r²SCAN+D3(BJ)-ATM run on MgLa2ZrO6 (P21/c), Sc dopant on a Zr site, substituted fraction x = 1/4 finished: total spin moment per cell = 0.983 μ_B, maximum spin magnetic moment on a single atom = 0.092 μ_B
GAM run on GaAlSe3, two-dimensional crystal finished: theoretical maximum gap around the Fermi energy = 1.881 eV, theoretical highest occupied to lowest unoccupied eigenvalue gap = 1.881 eV
r2SCAN run on Cs2Zn2STe2 (110) (C2/m), slab thickness = 12.4 Å finished: EA = 1.36 eV
MACE-MPA-0 (machine-learned potential) run on MgZn6O7 (Cm), neutral H interstitial defect, 28-atom cell, chemical potentials of the pure elements finished: formation enthalpy = 0.92 eV
WC run on Cs2CaCl4 (I4/mmm) finished: average volume per atom = 34.4 A^3/atom
PBEsol run on Pd3Ag4 (010) (Immm), slab thickness = 4.0 Å finished: surface energy σ = 1.48 J/m2
LDA run on La2IrRhP2O2 (P-4m2), neutral O-site vacancy (site 2 of 2), 32-atom cell, chemical potentials of the pure elements (remark: doubtful: it includes the strain energy of another functional's geometry) finished: formation enthalpy = 6.03 eV
PBEsol run on Ru2B3 (P63/mmc), Se dopant on a B site (6-fold site), substituted fraction x = 1/24 finished: DOS within ~0.4 eV of E_F = 0.318 states/eV per atom
TM run on Zr3Ge2SiN8 (Imm2), neutral N-site vacancy (next to 1 Ge and 3 Zr), supercell of 28 atoms (remark: doubtful: the moment doesn't fit the electron count, so bands are partly filled on this k-mesh) finished: total spin moment per cell = 0.583 μ_B, maximum spin magnetic moment on a single atom = 0.094 μ_B
r2SCAN run on LaMn2Rh3 (P6/mmm), neutral Mn-site vacancy, supercell of 36 atoms finished: mean radial displacement of the defect's first coordination shell (positive outward) = -0.055 Å, maximum change in position of a host atom = 0.191 Å
r2SCAN run on Zn3Se2Te (P3m1), neutral O interstitial, 48-atom cell finished: maximum change in position of a host atom = 0.585 Å
r2SCAN run on La5Sn3O (Fmmm) finished: unit-cell parameter a = 12.35 Å, b = 12.35 Å, length of lattice vector c = 14.55 Å
r2SCAN run on FeCoSi (010) (Pnma), slab thickness = 5.6 Å finished: electron work function = 4.89 eV
r2SCAN run on Ti3FeIr2 (P4/mmm), (101) surface, 8.4 Å film finished: theoretical bandgap energy = 0.00 eV
r2SCAN run on NaLi2Rh3S6 (R-3) finished: S-wave velocity of the polycrystalline material = 2.993 km/s, Debye temperature from elastic constants = 389.3 K
r²SCAN+SOC run on In2TeMoO8 (100) (Cmmm), slab thickness = 10.1 Å finished: surface energy σ = 1.53 J/m2
PBEsol run on MnBSi (010) (P21/m), slab thickness = 5.7 Å finished: electron work function = 4.73 eV
HSE03 run on Ca2AgGa3Al4 (C222), Ge dopant on a Ga site (4-fold site), substituted fraction x = 1/9 finished: DOS within ~0.4 eV of E_F = 0.234 states/eV per atom
MACE-MPA-0 (machine-learned potential) run on Co2Pd2Ni5 (100) (C2/m), slab thickness = 5.1 Å finished: surface energy σ = 2.53 J/m2
r2SCAN run on MgZrPtPd (F-43m), Zn substituting for Mg, 1 in 8 finished: DOS within ~0.4 eV of E_F = 0.564 states/eV per atom
r2SCAN run on ordered Cd0.25Hg0.5Zn0.25S (11-20) (P3m1), slab thickness = 10.1 Å finished: E_vac − E_VBM = 5.97 eV
PBEsol run on Ti6TeSe (Pm-3) finished: average volume per atom = 16.1 A^3/atom
M05-2X run on kesterite-type Cu2ZnSnSe4, W dopant on a Sn site, substituted fraction x = 1/5 finished: theoretical maximum gap around the Fermi energy = 3.533 eV, theoretical highest occupied to lowest unoccupied eigenvalue gap = 3.533 eV, total spin moment per cell = 2 μ_B, maximum spin magnetic moment on a single atom = 1.625 μ_B; vs experimental value: undoped Cu2ZnSnSe4 (I-4): band gap 1.0 eV
BLYP run on Ba2LaRuO6 (P-1), P dopant on a Ru site, substituted fraction x = 1/4 (remark: not the ground state) finished: total spin moment per cell = 9 μ_B, maximum spin magnetic moment on a single atom = 1.863 μ_B
r2SCAN run on HfZr12Zn3 (P4/mmm), neutral Zr-on-Zn antisite (site 1 of 2), supercell of 32 atoms finished: maximum change in position of a host atom = 0.076 Å
r2SCAN run on BaAg2IrF8 (P2/m), neutral Li interstitial defect, supercell of 36 atoms finished: spin polarisation near the Fermi level = -57.83 %, total spin moment per cell = 2 μ_B, maximum spin magnetic moment on a single atom = 0.494 μ_B
M06-SX run on ordered Cd0.5Zn0.5S (Pmm2) finished: theoretical maximum gap around the Fermi energy = 2.584 eV, theoretical highest occupied to lowest unoccupied eigenvalue gap = 2.584 eV
HSE06 run on TaAuAg (P4/nmm), (110) surface, 4.0 Å film (remark: doubtful: it includes the strain energy of another functional's geometry) finished: surface energy σ = 1.58 J/m2
r2SCAN run on Nb2CSe2, N substituting for C in a sheet, 1 in 9 (remark: doubtful: the cells may differ in a second way, such as a distortion that only some of them made, so their differences needn't come from the stated change) finished: average of the 6 shortest interatomic distances from the doping site = 2.289 Å
r2SCAN run on La4BiAs2Se (P2/m), Sb substituting for Bi, 1 in 4 finished: unit-cell parameter a = 7.679 Å, b = 4.441 Å, length of lattice vector c = 7.738 Å, average of the 6 shortest interatomic distances from the doping site = 3.205 Å, relative change in volume per atom = -0.287 %
PBEsol run on Cd2SSe (P3m1), (11-20) surface, 8.4 Å film finished: EA = 4.28 eV
r2SCAN run on Nb2MoZn (110) (P4/mmm), slab thickness = 4.6 Å finished: DOS within ~0.2 eV of E_F = 1.365 states/eV per atom